Calculations on monoclinic InAl5Sb6 [Pm] (+1% (001) biaxial strain, out-of-plane dimension fixed) with HSE06@PBE yield a calculated minimum direct energy gap of 1.661 eV. With DFT-HSE06, we obtain for Sr4Zr3O10 [I4/mmm] (+2% uniaxial strain along [110], other dimensions held) a calculated minimum direct energy gap of 5.032 eV. With HSE12s, we obtain for orthorhombic silver aluminum disulfide [Pna21] (+3% strain along the [001] axis, no transverse cell relaxation) a calculated minimum direct energy gap of 3.315 eV, an elastic strain energy of 6.831 meV per atom and a stress along the uniaxial loading direction (positive for tension) of 3.361 GPa. Measurements on unstrained AgAlS2 (I-42d) find a band gap of 3.13 eV (single crystal, room-temperature gap). With DFT-HSE06, we obtain for rhombohedral Sc6WO12 [R-3] (at 4.5 GPa) a calculated minimum direct energy gap of 4.364 eV. With evGW@r²SCAN, we obtain for rhombohedral Sn2BiNbO6 [R3] ([11-20] axis strained uniaxially by +4.5%) a calculated minimum direct energy gap of 4.151 eV. Calculations on K2ScInO4 [P-6m2] with CAM-B3LYP yield a calculated minimum direct energy gap of 7.053 eV. Calculations on ZrPt2Se3Te3 [P31m] with HSE06+D3(BJ) yield a calculated minimum direct energy gap of 0.984 eV. With HSE06+D3(BJ), we obtain for orthorhombic InGaS3 [Cmc21] (biaxial ε_∥ = -2.4%, (010) plane) a calculated minimum direct energy gap of 3.217 eV. Experiment gives unstrained InGaS3 (P61) a band gap of 2.73 eV (imaging spectroscopic ellipsometry). Calculations on orthorhombic Pb2SnSeTe2 [Immm] with DFT-HSE06 yield a calculated minimum direct energy gap of 0.537 eV. Calculations on La2GeBr2 [P-3m1] with LAK yield a calculated minimum direct energy gap of 0.716 eV. Calculations on rhombohedral VS2H [R3m] (constrained to the TaS2H lattice) with DFT-PBEsol yield a calculated minimum direct energy gap of 1.051 eV. Calculations on trigonal germanium carbide [P3m1] (at 4 GPa) with DFT-HSE06 yield a calculated minimum direct energy gap of 4.360 eV. With SCAN, we obtain for rhombohedral ordered Hf0.5Ti0.5NiSi [R3m] (biaxial ε_∥ = -1.5%, (0001) plane) a calculated minimum direct energy gap of 1.237 eV. Calculations on chalcopyrite zinc tin diphosphide (biaxial ε_∥ = -2%, (001) plane) with DFT-HSE06 yield a calculated minimum direct energy gap of 1.740 eV, a median energy of optical excitations of 5.113 eV, an elastic strain energy of 6.877 meV per atom and a mean in-plane stress (negative in compression) of -2.418 GPa. Experimentally, unstrained ZnSnP2 (chalcopyrite, I-42d) has a band gap of 1.6 eV. Calculations on KAlO2 [Pbca] (+1.6% biaxial strain in the (001) plane, other dimensions held) with DFT-HSE06 yield a calculated minimum direct energy gap of 5.607 eV. Calculations on cubic carbon diselenide [Pa-3] (at 1.5 GPa) with DD-r²SCANH yield a calculated minimum direct energy gap of 3.702 eV. With DD-r²SCANH, we obtain for orthorhombic Cd2AsN3 [Cmc21] a calculated minimum direct energy gap of 2.106 eV. With DFT-HSE06, we obtain for Hg2Mg3S4Se [R3m] (+4.5% shear strain between [11-20] and [0001]) a calculated minimum direct energy gap of 1.502 eV. With DFT-r2SCAN, we obtain for monoclinic Cu2HfS2Se [C2/m] a calculated minimum direct energy gap of 1.047 eV. Calculations on CdZrN2 [I41/amd] (+1.5% uniaxial strain along [001]) with HSEsol yield a calculated minimum direct energy gap of 2.523 eV. Calculations on tetragonal KLiSe [P4/nmm] with CAM-B3LYP yield a calculated minimum direct energy gap of 6.322 eV. With HSE06+D3, we obtain for monoclinic AlAsSe [P21/m] a calculated minimum direct energy gap of 1.883 eV. Calculations on orthorhombic Ga4BPAs4 [Imm2] (biaxial ε_∥ = -1%, (100) plane) with GW (G₀W₀@r²SCAN) yield a calculated minimum direct energy gap of 0.868 eV. With DFT-r2SCAN, we obtain for Pb2Sc2O5 [P4/mmm] a calculated minimum direct energy gap of 1.204 eV. Calculations on orthorhombic ordered AlP0.625Sb0.375 [Amm2] with DFT-HSE06 yield a calculated minimum direct energy gap of 1.349 eV, a hole effective mass m_h* harmonically averaged over directions of 0.353 m₀, a G_Hill of 42.35 GPa, an E_Hill of 106.9 GPa, a Poisson's ratio from the Hill-averaged bulk and shear moduli of 0.262 and a Vickers hardness (empirical model) of 6.395 GPa. With GW (G₀W₀@PBE), we obtain for tetragonal Mg2GeTe4 [I-42m] (constrained to the Mg2SiTe4 lattice) a calculated minimum direct energy gap of 2.495 eV. With DFT-HSE06, we obtain for pyrite-type GeN2 [Pa-3] (+1% biaxial strain in the (001) plane, other dimensions held) a calculated minimum direct energy gap of 4.122 eV. With B3LYP, we obtain for trigonal ScPbIO6 [P312] a calculated minimum direct energy gap of 3.640 eV. Calculations on RbLaS2 [R-3m] with WC yield a calculated minimum direct energy gap of 2.721 eV. With DFT-HSE06, we obtain for orthorhombic MgNb2S4 [Imm2] (at 4 GPa) a calculated minimum direct energy gap of 1.086 eV. Calculations on tetragonal ScSiGeTaO8 [I-4m2] with B3LYP yield a calculated minimum direct energy gap of 6.068 eV. With DFT-HSE06, we obtain for monoclinic Sn3PbO8 [Pm] (biaxial ε_∥ = +2%, (001) plane) a calculated minimum direct energy gap of 1.882 eV and a median energy of optical excitations of 8.777 eV.